YLaRbKTe2S2 (space group P2/m) by EV93 => mean electronic relative permittivity 5.043, long-wavelength refractive index (mean over directions) 2.246
HfH2S2 (space group C2/m) by HSE06+D3(BJ) => calculated band gap 1.97 eV
Sn3AgAu4 (space group Pmm2) by PET-OMat-S (machine-learned potential) => volume 23.1 Å³ per atom
ordered Sn0.875Ge0.125AsSe (space group P2), external pressure of 2 GPa by r2SCAN+D3(BJ) => lattice constant a 5.328 Å, lattice constant b 11.31 Å, lattice constant c 10.67 Å, density 5.513 g/cm³, mean distance to the nearest neighbour 2.480 Å, shortest distance from As to its first shell of neighbours 2.442 Å
GaCd2AgTe4 (space group Pmn2_1) by PBEsol => lowest optical phonon at the zone centre (negative if imaginary) 27.63 cm⁻¹
ordered ScAl0.5In0.5 (space group Fm-3m) by PBEsol (remark: without LO-TO splitting) => top optical phonon 251 cm⁻¹
V2Zr4C3 (space group P31m), keeping the Nb4V2C3 lattice by HSE06 => calculated band gap 0.00 eV
ordered Hf0.5Ti0.5SiS4 (space group I-4m2), under uniaxial strain of -2.25% in the [100] direction, other dimensions fixed by r²SCAN => mean distance to the nearest neighbour 2.176 Å, shortest distance from Ti to its first shell of neighbours 2.508 Å, longest distance from Ti to its first shell of neighbours 2.606 Å
V3Mo3Ni2 (space group R32) by r²SCAN (remark: doubtful) => transverse speed of sound in a polycrystal 3.559 km/s, elastic Debye temperature 497.6 K
CuHfSrAs2 (space group I-4m2) by vdW-DF2 => volume 24.5 Å³ per atom
Al2ZnO4 spinel, uniaxial strain ε = -1.5% along [110] by PBEsol => volume 9.4 Å³ per atom [lab value: unstrained Al2ZnO4 (Fd-3m): volume 9.46 Å³/atom (diffraction)]
Al2CO (space group R-3m) by PBEsol (remark: without LO-TO splitting) => top optical phonon 759 cm⁻¹